Computed values

At the PBEsol level, ZnCoP2O7 [P1] (remark: doubtful) shows an average volume per atom of 11.1 Å3/atom. Experimentally, ZnCoP2O7 (P21/c) has a volume of 10.92 Å³/atom (294 K, diffraction).
At the r²SCAN level, YCoAl2 [Cmcm] (+0.5% uniaxial strain along [100]) shows a density of states within about 0.2 eV of the Fermi energy of 0.722 states/eV per atom, an energy difference ΔE with respect to the unstrained lattice of 0.196 meV/atom and a stress along the uniaxial loading direction (positive for tension) of 0.616 GPa.
At the r²SCAN level, hexagonal Sc6Se5S [P-62m] shows a theoretical VBM–CBM gap of 0.00 eV.
At the HSE06 level, tetragonal Mg3BeN2O [P4/mmm] shows an average volume per atom of 10.2 Å3/atom.
At the r²SCAN level, trigonal tin germanide (SnGe) [P-3m1] (under 1 GPa pressure) (remark: without LO-TO splitting) shows a highest optical phonon frequency at Γ of 242 1/cm.
According to PBEsol, trigonal magnesium cadmium telluride (MgCd3Te4) [P3m1] (uniaxial [1-100] strain of +2%) has an average volume per atom of 34.2 Å3/atom.
At the evGW@r²SCAN level, tetragonal copper indium aluminum selenide (Cu2InAlSe4) [I-42m] shows a theoretical VBM–CBM gap of 0.85 eV.
At the HSE06 level, Cs2NaLi3F6 [C2] (remark: doubtful: it includes the strain energy of another functional's geometry) shows a ΔEf of -2.85 eV/atom.
At the LDA level, cubic nickel silicide (NiSi2) [Fm-3m] (remark: without LO-TO splitting) shows a highest optical phonon frequency at Γ of 336 1/cm.
According to r²SCAN, tetragonal molybdenum iridium silicide (Mo2IrSi3) [P4/mmm] (+3% biaxial strain in (110), no Poisson relaxation) (remark: without LO-TO splitting) has a highest optical phonon frequency at Γ of 328 1/cm.
At the SevenNet-l3i5 (machine-learned potential) level, D03 Fe3Ga [Fm-3m] (+4.5% shear strain between [001] and [110]) shows a wavenumber of the lowest-lying optical phonon at the Brillouin zone centre (negative if imaginary) of 149.0 1/cm.
According to r²SCAN, monoclinic Ag4SiGeSe6 [Cm] (using the Ag4SiGeS6 cell parameters) has a wavenumber of the lowest-lying optical phonon at the Brillouin zone centre (negative if imaginary) of -28.50 1/cm.
At the r²SCAN+rVV10 level, trigonal ZrMoGeS6 [P3m1] shows a crystal density of 4.186 g/cc, an average nearest-neighbour interatomic distance of 2.465 Å, a unit-cell edge length a of 3.451 Å, a lattice constant c of 17.40 Å and an average distance from the Mo site to its 6 nearest neighbors of 2.456 Å.
At the r²SCAN level, orthorhombic AgSbS3 [Cmcm] shows a theoretical VBM–CBM gap of 0.00 eV.
According to EAM (force field), hcp Al [P6_3/mmc] ([1-100]–[0001] shear strain: +1.2%) has an energy difference ΔE with respect to the unstrained lattice of 0.187 meV/atom and a shearing stress (τ) of 0.297 GPa.
At the GFN1-xTB (tight binding) level, TiPd7 [Fm-3m] (+1.5% biaxial strain in the (001) plane) shows a wavenumber of the lowest-lying optical phonon at the Brillouin zone centre (negative if imaginary) of 36.39 1/cm.
At the PET-OMat-S (machine-learned potential) level, monoclinic titanium vanadium carbide (TiVC) [P2_1/m] (remark: without LO-TO splitting) shows a highest optical phonon frequency at Γ of 679 1/cm.
According to PBEsol, triclinic Na3InI2Cl4 [P-1] (+1% equibiaxial strain in (001)) has a theoretical VBM–CBM gap of 2.02 eV.
At the PBEsol level, PtRh [P-6m2] shows a theoretical VBM–CBM gap of 0.00 eV.
At the M06-SX level, tetragonal Si3C [P-4m2] shows a density of states within about 0.2 eV of the Fermi energy of 0.046 states/eV per atom.
According to PBEsol, Sc2In2N [R-3m] (remark: without LO-TO splitting) has a highest optical phonon frequency at Γ of 486 1/cm.
According to LDA, D022 TaAl3 ([100]–[001] shear strain: +1.5%) has a density of states within about 0.2 eV of the Fermi energy of 0.163 states/eV per atom, a ⟨vF⟩ of 3.267 10⁵ m/s, an energy difference ΔE with respect to the unstrained lattice of 1.211 meV/atom and a shearing stress (τ) of 1.698 GPa.
At the PET-OMAD-S (machine-learned potential) level, hexagonal Hf4AuGeC2 [P-6m2] shows a ΔEf of -0.84 eV/atom.
At the optB88-vdW level, tetragonal cesium calcium phosphide (CsCaP) [P4/nmm] shows a wavenumber of the lowest-lying optical phonon at the Brillouin zone centre (negative if imaginary) of 54.06 1/cm.